At the PBEsol level, Heusler YbAu2In (biaxially strained by +0.75% in the (111) plane) shows a density of states N(E) averaged over approximately EF ± 0.2 eV of 0.372 states/eV per atom, an average vF of 9.954 10⁵ m/s, an E_strained − E_unstrained of 1.004 meV atom⁻¹ and a direction-averaged in-plane stress σip (positive for tension) of 1.103 GPa. At the revPBE level, Ga2Al2N3P (Pmm2) shows a density of states N(E) averaged over approximately EF ± 0.2 eV of 0.042 states/eV per atom. At the PBEsol level, W3GaN (Pm-3m) (on the lattice of Cr3GaN) shows a density of states N(E) averaged over approximately EF ± 0.2 eV of 0.359 states/eV per atom. According to BLYP, antiperovskite Sc3BIn (Pm-3m) has a density of states N(E) averaged over approximately EF ± 0.2 eV of 0.966 states/eV per atom. According to LDA, CoAuAg2 (Pmm2) has a density of states N(E) averaged over approximately EF ± 0.2 eV of 1.058 states/eV per atom, a spin polarization ratio near the Fermi energy of -72.39 % and a largest on-site spin moment of 1.786 μB. At the r2SCAN level, Ba2NbSnO6 (P4/mmm) (at a pressure of 5 GPa) (remark: doubtful) shows a density of states N(E) averaged over approximately EF ± 0.2 eV of 0.339 states/eV per atom. At the r2SCAN level, WTi3Si4 (Pmm2) (at 2 GPa) shows a density of states N(E) averaged over approximately EF ± 0.2 eV of 0.436 states/eV per atom. At the r2SCAN level, WRuIrCo (Pmmm) (-1.5% uniaxial strain along [100]) shows a density of states N(E) averaged over approximately EF ± 0.2 eV of 0.479 states/eV per atom and an average vF of 4.989 10⁵ m/s. According to PBE, L21 MnCo2Ge has a density of states N(E) averaged over approximately EF ± 0.2 eV of 0.313 states/eV per atom, an average vF of 5.178 10⁵ m/s, a spin polarization ratio near the Fermi energy of 96.95 % and a largest on-site spin moment of 2.931 μB. In experiments on it, the ordered moment is 3.25 μB (for Mn, XMCD). At the PBE level, PdAuSn8 (C222) (biaxially strained by +1% in the (001) plane) (remark: doubtful: the k-mesh, or the interpolation on it, may be too coarse) shows a density of states N(E) averaged over approximately EF ± 0.2 eV of 0.457 states/eV per atom. According to revPBE, Ir4GeSi3 (Pm) has a density of states N(E) averaged over approximately EF ± 0.2 eV of 0.476 states/eV per atom. According to rSCAN, BaYAs (I4/mmm) (biaxially strained by +1% in the (110) plane) has a density of states N(E) averaged over approximately EF ± 0.2 eV of 0.920 states/eV per atom.